Co$_6$NbTa$_6$ [No. 166]
functional: r²SCAN
volume: 14.2 Å3/atom

Au$_2$Er [No. 139]
functional: r²SCAN
volume: 20.2 Å3/atom
experiment: volume 19.94 Å³/atom (diffraction)

Al$_3$C$_3$Mn$_4$W$_2$ [No. 15]
functional: r²SCAN
volume: 12.4 Å3/atom

Ca$_8$MgSr$_2$ [No. 12]
functional: r²SCAN
volume: 43.2 Å3/atom

YMgIrPd [F-43m]
functional: r²SCAN
volume: 18.1 Å3/atom

Cl$_8$FeTl$_5$ [No. 216]
functional: r²SCAN+U+rVV10
volume: 34.5 Å3/atom

(C$_6$H$_8$N$_4$)I$_2$ [No. 12]
functional: r²SCAN+rVV10
volume: 12.4 Å3/atom

Tl2CrF5 [P4/mmm]
functional: r²SCAN+U
volume: 18.8 Å3/atom

Mn$_7$NiO$_{48}$P$_{12}$ [No. 1]
functional: r²SCAN+U
volume: 11.4 Å3/atom

CoO$_{12}$P$_3$TiZn [No. 161]
functional: r²SCAN+U
volume: 11.9 Å3/atom

AuSc$_3$Zn$_2$ [No. 123]
functional: r²SCAN
volume: 18.8 Å3/atom

Au$_2$PtSb$_6$ [No. 162]
functional: r²SCAN+rVV10
volume: 25.4 Å3/atom

C$_{10}$H$_{12}$N$_2$NiO$_6$S$_2$ [No. 2]
functional: r²SCAN+rVV10
volume: 9.4 Å3/atom
experiment: volume 10.11 Å³/atom (296 K, diffraction)

Al$_3$Fe$_3$V$_2$ [No. 71]
functional: r²SCAN
volume: 12.8 Å3/atom

AgPd$_3$Sb [No. 11]
functional: r²SCAN
volume: 16.6 Å3/atom

Gd$_2$H$_4$S [No. 166]
functional: r²SCAN
volume: 12.3 Å3/atom

Hf$_8$MnNi$_2$ [No. 12]
functional: r²SCAN
volume: 18.9 Å3/atom

BN$_2$Pm [No. 167]
functional: r²SCAN
volume: 12.0 Å3/atom

C14H19CrNO2S2 [P-1]
functional: r²SCAN+rVV10
volume: 9.3 Å3/atom

CuMn$_3$O$_8$ [No. 166]
functional: r²SCAN+U
volume: 10.9 Å3/atom

Li$_2$PuRb$_2$Se$_4$ [No. 12]
functional: r²SCAN+rVV10
volume: 27.0 Å3/atom

La$_3$Pd$_5$ [No. 189]
functional: r²SCAN
volume: 22.5 Å3/atom

Sc4AlSnN [Cmcm]
functional: r²SCAN
volume: 20.1 Å3/atom

Fr$_2$Rh$_3$Se$_4$ [No. 69]
functional: r²SCAN+rVV10
volume: 28.3 Å3/atom

CuLiS$_3$U [No. 63]
functional: r²SCAN
volume: 20.4 Å3/atom

Ba$_2$CuGa$_4$Ge$_3$ [No. 115]
functional: r²SCAN
volume: 22.2 Å3/atom

AgGaSr [No. 187]
functional: r²SCAN
volume: 25.8 Å3/atom

Ag2CuBrCl3 [R-3m]
functional: r²SCAN
volume: 22.9 Å3/atom

C9H7NaO7 [P-1]
functional: r²SCAN+rVV10
volume: 9.6 Å3/atom
experiment: volume 10.08 Å³/atom (296 K, diffraction)

vanadyl arsenate [No. 33]
functional: r²SCAN
volume: 13.5 Å3/atom
experiment: VO(AsO4) (P21/c): volume 11.92 Å³/atom (298 K, diffraction)

AsBaSc [No. 129]
functional: r²SCAN+rVV10
volume: 33.0 Å3/atom

As$_{12}$CaRh$_4$ [No. 204]
functional: r²SCAN
volume: 18.6 Å3/atom